[r²SCAN] CrNiRh (Amm2), spin-restricted: volume = 11.9 Å³/atom
[r2SCAN+rVV10] Hg3S2F2 (I2_13): volume = 18.9 Å³/atom; vs measured: volume = 19.26 Å³/atom (diffraction)